Simulation summary

Mn2IrAu (space group P4/mmm), (110) surface, 4.0 Å film; DFT-PBEsol (remark: not the ground state); work function: 4.79 eV
C54 TiGe2 (space group Fddd), (001) surface, 11.0 Å film; DFT (LDA); work function: 4.36 eV
Mn3Pt (space group P63/mmc), (0001) surface, 5.9 Å film; DFT (r2SCAN) (remark: doubtful); work function: 5.29 eV
face-centered cubic Rh(001) surface, 5.7-Å-thick slab; PW91; work function: 4.98 eV [measured: Rh (fcc, Fm-3m): work function = 4.98 eV (298 K)]
rutile WO₂(110) surface, 7.0-Å-thick slab; DFT (r2SCAN); work function: 5.47 eV [measured: WO2 (P21/c): work function = 4.95 eV]
monoclinic LuTaS₂Se₂ (space group Pm), nanosheet, layer count 2; DFT (LDA) (remark: doubtful); work function: 5.96 eV
tetragonal NaScPd₂(110) surface (space group P4/mmm), 6.8-Å-thick slab; DFT-PBE; work function: 3.46 eV
TaC, (110) slab, roughly 8 angstroms thick; DFT-PBEsol; work function: 4.21 eV
C49 TiSi₂(001) surface, 3.5-Å-thick slab; DFT (LDA); work function: 4.54 eV [measured: TiSi2 (Fddd): work function = 3.95 eV]
MnP-type PdGe(001) surface (space group Pnma), 9.3-Å-thick slab; DFT-PBEsol; work function: 4.64 eV
CoNiSi2 (space group Pmc21), (010) surface, 11.5 Å film; DFT-PBE; work function: 3.97 eV
tetragonal FeTe (space group P4/nmm), sheet, 3 layers; PBE+D3(BJ); work function: 4.29 eV [measured: FeTe (P4/nmm): work function = 4.43 eV (film, 10 layers, (001) face, UPS)]
orthorhombic ZrTiSi₄(010) surface (space group Amm2), 3.6-Å-thick slab; DFT (LDA); work function: 4.52 eV
tetragonal SnSb(100) surface (space group I4̄m2), 6.0-Å-thick slab; DFT-PBEsol; work function: 4.01 eV
tetragonal WSi₂(001) surface (space group I4/mmm), 3.9-Å-thick slab; DFT (r2SCAN); work function: 4.51 eV [measured: WSi2 (I4/mmm): work function = 4.62 eV]
RuIr5 (space group C2/m), (010) surface, 8.1 Å film; DFT (r2SCAN); work function: 4.93 eV
orthorhombic TaNbAsP(010) surface (space group Imm2), 6.8-Å-thick slab; DFT-PBE; work function: 4.66 eV
rock-salt ZrN(110) surface (space group Fm3̄m), 11.4-Å-thick slab; rev-vdW-DF2; work function: 3.12 eV [measured: ZrN (Fm-3m): work function = 3.9 eV]
WMoSi4 (space group C2/m), (100) surface, 3.9 Å film; DFT-PBE; work function: 4.55 eV
Hf3As2S3 (space group P-62m), (10-10) surface, 18.5 Å film; DFT (r2SCAN); work function: 4.39 eV
rhombohedral Sn₄As₃(101̄1) surface (space group R3̄m), 10.6-Å-thick slab; PBE+D3(BJ); work function: 4.43 eV
orthorhombic WMo(010) surface (space group Pmm2), 20.0-Å-thick slab; DFT (r2SCAN); work function: 4.72 eV
tetragonal CoNiIn₂(110) surface (space group P4/mmm), 4.4-Å-thick slab; DFT-PBEsol; work function: 4.42 eV
hexagonal MgBC(112̄0) surface (space group P6̄m2), 7.1-Å-thick slab; PW91; work function: 3.41 eV
trigonal ScGe₂SbSe₅ (space group P3m1), nanosheet, layer count 2; DFT (LDA) (remark: doubtful); work function: 6.46 eV
Zr₃RuW₂Si₃, (010) slab, film thickness ca. 12 Å, Miller–Bravais indices {10-10} in the underlying hexagonal lattice; DFT-PBE; work function: 3.86 eV
HfSn3Te6S2, sheet; DFT (LDA) (remark: doubtful); work function: 5.59 eV
monoclinic ZrSnSe₂S₂ (space group P2/m), nanosheet, layer count 2; PBE+D3(BJ); work function: 5.84 eV
monoclinic TiSnS₂Se₂ (space group Cm), nanosheet, layer count 2; r²SCAN+D3(BJ) (remark: doubtful); work function: 5.97 eV
rhombohedral TiNbCN(112̄0) surface (space group R3m), 4.6-Å-thick slab; DFT (r2SCAN); work function: 3.72 eV
PtCuAl4 (space group I422), (100) surface, 6.1 Å film; DFT-PBE; work function: 4.37 eV
ThCr2Si2-type BaRh2As2 (space group I4/mmm), (101) surface, 7.7 Å film; DFT-PBEsol; work function: 3.80 eV